DFT results

Co1 O4 V2 (I4₁/amd, no. 141)
functional: DFT-LDA
reflectance at 58.4 nm by TDDFT: 9.6 %
reflectance at 30.4 nm by TDDFT: 1.1 %
depth of absorption at 58.4 nm by TDDFT: 7.9 nm
depth of absorption at 30.4 nm by TDDFT: 12.7 nm

Cs4 F6 Sn1 (Cm, no. 8)
functional: r2SCAN+rVV10
density: 4.64 g/cm³
energy above competing phases: 50 meV/atom
cohesive energy: 3.88 eV/atom

As1 Cl1 V2 (R3̄m, no. 166)
functional: r2SCAN meta-GGA
density: 4.71 g/cm³
energy above competing phases: 340 meV/atom
cohesive energy: 4.06 eV/atom

Cd1 F6 Pd1 Rb2 (Fm3̄m, no. 225)
functional: r2SCAN meta-GGA
magnetic moment: 0.00 μB per atom

As1 Au3 Se3 (R3c, no. 161), compare: mixture
functional: DFT (PBEsol)
volume in PBEsol: 22.15 Å³ per atom
formation energy in PBEsol: -0.007 eV per atom

Bi1 F8 Mn1 (Imm2, no. 44)
functional: r2SCAN+U+rVV10
formation energy: -2.23 eV per atom

mullite-type Bi₂Fe₄O₉
functional: r2SCAN+rVV10
density: 6.52 g/cm³
energy above competing phases: 26 meV/atom
cohesive energy: 4.94 eV/atom
lab value: density = 6530 kg/m³

Ba4 Fe1 O5 (P4̄m2, no. 115)
functional: r2SCAN+U
magnetic moment: 0.00 μB per atom

B2 Co1 Nb1 (Pnma, no. 62)
functional: r2SCAN meta-GGA
volume: 9.5 Å³ per atom
lab value: volume = 9.72 Å³/atom (diffraction)

Co1 Nb1 Sn1 (F4̄3m, no. 216)
functional: r2SCAN meta-GGA
magnetic moment: 0.00 μB per atom

Hf2Pd (I4/mmm)
functional: r2SCAN meta-GGA
formation energy: -0.52 eV per atom

F2 Fe1 (Pbca, no. 61), start: HSE06
functional: G₀W₀@HSE06
band gap by G0W0 from HSE06: 5.59 eV
least direct gap within one spin by G0W0 from HSE06: 5.59 eV
splitting of the conduction edge between the spins by G0W0 from HSE06: 0.00 eV
splitting of the valence edge between the spins by G0W0 from HSE06: 0.00 eV

Li2MgCl4 (I-4)
functional: DFT (PBE)
volume: 25.0 Å³ per atom

Cs2 Fe1 Li1 O4 (I4̄, no. 82)
functional: r2SCAN+rVV10
volume: 17.4 Å³ per atom

S2O7I3Cl3 (P1)
functional: r2SCAN+D4
formation energy: -0.74 eV per atom

Al2 Ir1 Na1 (Fm3̄m, no. 225)
functional: r2SCAN meta-GGA
magnetic moment: 0.00 μB per atom

Cd3 Mg1 Na1 P3 (R3̄m, no. 166)
functional: r2SCAN meta-GGA
magnetic moment: 0.00 μB per atom

La2 Ni1 O6 Pt1 (R3̄, no. 148)
functional: r2SCAN meta-GGA
bulk modulus: 177 GPa

As2 Au2 Ba1 Eu2 (Immm, no. 71)
functional: DFT (PBE)
volume: 27.3 Å³ per atom

B1 Gd3 Si5 (P6̄2m, no. 189)
functional: DFT (PBE)
largest atomic moment: 6.92 μB
magnetisation: 0.00 T
size of the spin polarisation at Fermi level: 0.0 %
lead of parallel spins over the best other order: -42 meV per magnetic atom

Ir1 Ni1 O6 Sr2 (I4/m, no. 87)
functional: r2SCAN meta-GGA
density: 7.18 g/cm³
energy above competing phases: -41 meV/atom
cohesive energy: 5.17 eV/atom

Cd13 Sb10 (P1, no. 1)
functional: r2SCAN+rVV10
formation energy: -0.05 eV per atom

CePd2Al3 (P6/mmm)
functional: r2SCAN meta-GGA
largest atomic moment: 0.86 μB
magnetisation: 0.00 T
size of the spin polarisation at Fermi level: 0.0 %
lead of parallel spins over the best other order: -5.8 meV per magnetic atom
lab value: ordered moment = 0.47 μB (for Ce, at a low temperature, by neutron diffraction, on an annealed polycrystal)

Au1 Bi1 Cs2 (Cmcm, no. 63)
functional: HSE06 hybrid DFT
calculated least direct gap: 1.51 eV